Computed values

According to G0W0 with the Bethe-Salpeter equation (from r2SCAN), Cs2LiO4V in Cmc2_1 has a computed optical gap by G0W0 and the Bethe-Salpeter equation of 4.08 eV, an energy of the lowest direct exciton by G0W0 and the Bethe-Salpeter equation of 4.17 eV and a computed binding energy of the exciton that the optical gap counts of 2.68 eV. Measurements on Cs2LiO4V (Cmc21) find a band gap of 3.7 eV (orthorhombic Cmc21, powder, UV-vis-NIR diffuse reflectance).
According to r²SCAN, KYO2 in P63/mmc has a formation energy of -3.01 eV per atom.
According to r2SCAN+rVV10, F2H4N2Sn in C2/m has a net magnetic moment of 0.00 μB per atom.
At the r²SCAN level, SrIn6 in P4/nbm shows a formation energy of -0.30 eV per atom.
At the r2SCAN+rVV10 level, K4CuCl3 in Pm-3m shows a volume of 31.6 Å³ per atom.
At the HSE06+D3 level, Na6OSe2 in I4/mmm shows a computed least direct gap of 2.84 eV, a density of 2.99 g/cm³ and an energy above competing phases of 42 meV/atom.
At the r2SCAN+rVV10 level, Be2C2N2S3 in P-3m1 shows a formation energy of -0.15 eV per atom.
According to an independent-particle absorption spectrum (r2SCAN+rVV10, shifted to HSE06's gap), BaSe4Y2 in Pnma has a spread of the onset of absorption between polarisations of 0.50 eV.
At the r2SCAN+rVV10 level, AuBr2Cl in C2/m shows a net magnetic moment of 0.00 μB per atom.
According to a model fitted to full electron-phonon transport (PBEsol, on bands fitted to HSE06's, with spin-orbit coupling), CaZn2AsP in P3m1 (carriers: holes) has a best power factor with holes, as a mean over directions, by a model fitted to full matrix elements of 6.9 μW/(cm K²).
At the vdW-DF-cx level, Ag2BrCl in P4mm shows a formation energy of -0.34 eV per atom.
At the r2SCAN+rVV10 level, Hf2In2LuNb3 in P4/mmm shows a volume of 20.8 Å³ per atom.